Calculated properties

Crystal, Space group, System, observed, Theory, Remark, Result
Bi3TaO7 (012), "P-1, triclinic", -, -, r2SCAN+rVV10, -, surface energy 0.7 J/m2
SrCu2GeS4, "P3_221, trigonal", -, SrCu2GeS4 (P32): volume = 20.81 Å³/atom (diffraction), DFT-r2SCAN, -, volume 21 Å³/atom
LiPu4Ir3, "Im-3m, cubic", -, -, DFT-r2SCAN, -, volume 21 Å³/atom
NiAs-type ScTe, P63/mmc, -, -, "r2SCAN, quasi-harmonic to first order", -, mean linear thermal expansion at 300 K by r2SCAN 12.6 10⁻⁶/K; mean linear thermal expansion from 300 to 1000 K by r2SCAN 13.3 10⁻⁶/K; mean Grüneisen parameter at 300 K by r2SCAN 1.53; thermal pressure coefficient at 300 K by r2SCAN 2.40 MPa/K
HgCd2S3, "Cc, monoclinic", -, -, DFT-HSE06, -, theoretical least direct gap 1.49 eV
Bi2Fe4O9, Pbam, (010) surface, -, r2SCAN+U, -, ionization energy 5.5 eV
La3AgSnSe7, "P6_3, hexagonal", -, -, "strained cells' levels (r2SCAN, without spin-orbit coupling)", -, electrons' deformation potential 1.6 eV
SrNi2Al5, "Immm, orthorhombic", -, -, DFT-r2SCAN, -, energy of formation -0.5 eV/atom
chalcopyrite CdGeAs2 (110), "I-42d, tetragonal", -, -, r2SCAN+rVV10, -, ionization energy 5.2 eV
BiBO3, "P2_1/c, monoclinic", -, -, DFT-r2SCAN, -, density 6.77 g/cm³; energy above competing phases 0 meV/atom; cohesive energy 5.38 eV/atom
Tb4FeGa12, "Im-3m, cubic", -, -, DFT-r2SCAN, -, density 8.12 g/cm³; energy above competing phases 9 meV/atom; states at Fermi level 0.25 per eV per atom
Fe4GeAs3 (0001), "R3, rhombohedral", -, -, DFT-r2SCAN, -, surface energy 0.1 J/m2
brownmillerite Sr2In2O5, Ima2, -, -, perturbation theory (r2SCAN), -, "electronic permittivity, as AMSET was given it 3.9"
RuIr2, "Immm, orthorhombic", -, -, DFT-r2SCAN, -, volume 14 Å³/atom
Cd4ZnS5, "R3m, rhombohedral", -, -, AMSET (on HSE06's bands), -, mobility of electrons in the photodiode 235.3 cm²/(V s); mobility of holes in the photodiode 17.9 cm²/(V s)
AgAlTeS, "Cc, monoclinic", -, -, DFT-HSE06, -, energy of formation -0.7 eV/atom
cinnabar CdTe, -, -, -, HSE06+D3, -, net moment 0.0 μB/atom
Sc4HfN4, "R-3m, rhombohedral", -, -, G₀W₀@r2SCAN, -, lifetime of electrons at 2 eV by G0W0 3.6 fs; inelastic mean free path of electrons at 2 eV by G0W0 1.4 nm; inelastic mean free path of electrons at 5 eV by G0W0 0.3 nm; lifetime of holes at 2 eV by G0W0 2.7 fs; inelastic mean free path of holes at 2 eV by G0W0 0.54 nm
chalcopyrite LiInTe2 (100), -, -, -, DFT-r2SCAN, perhaps lowered by a distortion, surface energy 0.4 J/m2
Ba4InTaO8, Cmmm, pair: In Ta, -, a learned potential, -, "cost of the cheapest exchange of two atoms by a learned potential, in cells that it relaxed and DFT didn't 0.73 eV; height of the lowest other order in the smallest cells, or in any if it lies clearly below the crystal, by a learned potential, in cells that it relaxed and DFT didn't 7 meV per atom"
ZnFeF4, Cmmm, -, -, r2SCAN+U, -, bulk modulus 116 GPa
AlV3O9 (10-1), "C2/c, monoclinic", -, -, r2SCAN+rVV10, -, surface energy 0.7 J/m2
Ni2InNbO6, R3, "gap: HSE06, wavelength: 589, thickness: 500", -, "r2SCAN+U with independent particles and HSE06's gap, at long wavelengths", -, long-wave refractive index by independent particles 2.154; long-wave birefringence by independent particles 0.060
alpha-BaHf(PO4)2, -, -, -, "HSE06, of the electrons alone, at long wavelengths", -, birefringence 0.020; refractive index 1.646